crystal, space group, observed, method, calculated min. direct gap [eV]
Al2 Be1 N4 Si1, I-42m, -, hybrid DFT (HSE06), 4.69
Ba3 O9 Y4, R32, "Ba3 O9 Y4 (R3): band gap = 5.59 eV (powder, diffuse reflectance)", hybrid DFT (HSE06), 4.79